Compound & Symmetry & Case & Theory & Remark & Result & measured \\
\hline
bare C54-TiSi2(001) & - & surface Si atom (bonded to Si and 3 Ti, and to C of the adsorbate; 0.1 Å above the adsorbate-free surface's top heavy atom) beside intact adsorbed W(CO)6, coverage 0.64 per nm² & r2SCAN ΔSCF on r2SCAN+rVV10 geometries & its lab check passed, but had no case like this; the thin slab distorts; the surface is metastable, as it has a lower form; at best metastable, as a reacted form is lower & silicon 2p3/2 electron binding energy below the Fermi level after calibration against a single experimental peak 99.34 eV; XPS chemical shift of Si 2p3/2 from the substrate component 0.37 eV; Si 2p3/2 CLS in the initial-state approximation, relative to the substrate peak 0.36 eV; Si 2p3/2 core-level shift from the substrate line (final-state part only) 0.01 eV & - \\
alpha-quartz SiO$_{2}$ & - & substitutional Ir impurity at the Si site, charge -3, spin 1, about C1 symmetry, nucleus: Ir with 4 O at 1.91 to 2.18 Å and 1 Si at 2.23 Å, part of the defect and with the most spin & PBEsol on HSE06 geometries & transition-metal guests' couplings missed their lab check; the ground state is unsure; much of the isotropic part may be the PAW potential's error; the PAW potential made test molecules' isotropic parts too large; the orbital term is left out, and may be large; the isotropic part lacks core polarization & isotropic ¹⁹³Ir hyperfine coupling a 123 MHz & - \\
A15 Mo$_{3}$Si & - & - & rev-vdW-DF2 in VASP & - & formation energy from the elements -0.3 eV per atom & formation enthalpy = -125.2 kJ/mol, or -0.3244 eV/atom (298 K, combustion calorimetry) \\
tetragonal WSi$_{2}$ & I4/mmm & freestanding 1.19 nm (101) film, slab of 12 atomic layers cleaved to leave Si 0.99 Å above the underlying W plane on each face & DFT (r2SCAN) & this method missed its lab check on elements' work functions & workfunction ϕ 5.11 eV & - \\